DFT results

r2SCAN predicts that the (110) face of monoclinic manganese rhodium phosphide (MnRhP4) (#10) (film 9.7 angstroms in thickness) has a magnetic moment per atom of 0.2 Bohr magnetons per atom. PBE gives corundum-type V2O3 (R-3c) a magnetic moment per atom of 0.5 Bohr magnetons per atom. PBE gives orthorhombic tungsten vanadium oxide (WVO4) (#65) a magnetic moment per atom of 0.4 Bohr magnetons per atom. When NiCo (alloy, Fm-3m) is measured, the saturation moment per atom is 1.235 μB (magnetic induction). LDA gives L10 NiCo a magnetic moment per atom of 1.1 Bohr magnetons per atom. PBE predicts that the (110) surface of L10 CoPt (P4/mmm) (9.4 Å film) has a magnetic moment per atom of 1.2 Bohr magnetons per atom. vdW-DF predicts that the (100) surface of Co2Pd (Immm) (5.2 Å film) has a magnetic moment per atom of 1.3 Bohr magnetons per atom. PBE gives hexagonal NiMnGe (11-20) (#194) (film 8.2 angstroms in thickness) a magnetic moment per atom of 1.1 Bohr magnetons per atom. PBEsol predicts that trigonal CoPtNi intermetallic (#156) has a magnetic moment per atom of 0.9 Bohr magnetons per atom. revPBE predicts that orthorhombic IrCo2Ni intermetallic (#47) (remark: not the ground state) has a magnetic moment per atom of 1.0 Bohr magnetons per atom. PBEsol gives a (001)-oriented film of TiAu2 intermetallic (thickness of about 13 Å, with substitution of the outermost Au by Pd) (remark: doubtful) a magnetic moment per atom of 0.1 Bohr magnetons per atom. PW91 predicts that the (100) face of tetragonal Ni3Fe intermetallic (#139) (film 5.2 angstroms in thickness) has a magnetic moment per atom of 1.3 Bohr magnetons per atom. r2SCAN gives fcc Co (110) (film 5.0 angstroms in thickness) a magnetic moment per atom of 1.9 Bohr magnetons per atom. vdW-DF2 gives the (110) surface of L10 NiFe (P4/mmm) (3.6 Å film) a magnetic moment per atom of 1.8 Bohr magnetons per atom. LDA gives the (001) face of cubic europium sulfide (EuS) (#225) (film 11.4 angstroms in thickness) a magnetic moment per atom of 3.5 Bohr magnetons per atom. PW91 gives tetragonal chromium zirconium nitride (CrZrN2) (#123) a magnetic moment per atom of 0.7 Bohr magnetons per atom. HSE06 gives FeAlF5 (Immm) a magnetic moment per atom of 0.6 Bohr magnetons per atom. PBE predicts that Mn9InGa2 (P-62m) (remark: doubtful) has a magnetic moment per atom of 0.4 Bohr magnetons per atom. LDA+U predicts that A-type Gd2O3 (0001) (film 17.5 angstroms in thickness) has a magnetic moment per atom of 2.8 Bohr magnetons per atom. PBEsol gives the (11-20) face of trigonal CoCu2 intermetallic (#164) (film 6.2 angstroms in thickness) a magnetic moment per atom of 0.6 Bohr magnetons per atom. LDA predicts that tetragonal IrMn intermetallic (#123) (remark: doubtful) has a magnetic moment per atom of 0.4 Bohr magnetons per atom. r²SCAN+rVV10 predicts that D03 CoFe3 (110) (film 6.0 angstroms in thickness) has a magnetic moment per atom of 2.6 Bohr magnetons per atom. PBEsol gives the (110) face of cubic manganese iridium germanide (Mn2IrGe) (#216) (film 6.2 angstroms in thickness) a magnetic moment per atom of 1.6 Bohr magnetons per atom. PBE gives the (100) face of orthorhombic MnFeGaBi intermetallic (#31) (film 6.2 angstroms in thickness) a magnetic moment per atom of 1.3 Bohr magnetons per atom. PBE predicts that trigonal CdMnPI (#156) has a magnetic moment per atom of 1.0 Bohr magnetons per atom. PBE gives a (001) film of MnAlGe (about 12 Å thick, with Mg for the outermost Al) a magnetic moment per atom of 0.6 Bohr magnetons per atom. PBE+D3(BJ) gives an ultrathin sheet of trigonal VSeTe (#164) (1 layer thick) a magnetic moment per atom of 0.3 Bohr magnetons per atom. PBEsol gives a (110)-oriented film of CoFe intermetallic (thickness of about 8 Å, with substitution of the outermost Fe by Ga) a magnetic moment per atom of 1.3 Bohr magnetons per atom.